Within TASK, the (001) facet of marrite (AgPbAsS3) (10.9 Å thick film) is found to have an ionization energy of 5.51 eV.
Arsenic at the bismuth position in Li2Ba2SbBi (P-6m2) (1-in-4 replacement) was studied in MACE-MPA-0 (machine-learned potential), where its substitution energy equals -0.27 eV.
ordered Sr0.75Ca0.25ZnO2 (Pm) was studied in PBEsol (remark: doubtful), where its hole mass (harmonic mean over directions) equals 3.243 m_e.
ordered Li2SiTe0.5Se2S0.5 (Cm) was studied in PET-OMat-S+D3(BJ) (machine-learned potential), where its bulk modulus equals 34 GPa.
Mg2Rh3Ge2 (R-3m) was studied in PBEsol, where its density of states within about 0.2 eV of the Fermi level equals 0.468 states/eV per atom, its shear modulus (Hill average) equals 56.40 GPa, its Young's modulus (Hill average) equals 147.4 GPa, its elastic constant C11 equals 252.4 GPa, its elastic constant C12 equals 130.8 GPa and its elastic constant C13 equals 72.23 GPa.
Palladium at the copper position in SrCuTaS4 (P2_1/m) (1-in-4 replacement) was studied in TASK, where its theoretical gap between filled and empty levels equals 0.617 eV.
TlF3 (Pnma) was studied in PBEsol, where its volume equals 12.6 Å³/atom. In experiments on it, the volume is 12.25 Å³/atom (diffraction).
Cadmium at the tin position in alpha-SnO (P4/nmm) (1-in-16 replacement) was studied in HSE06 (remark: doubtful: it includes the strain energy of another functional's geometry), where its substitution energy equals 0.65 eV.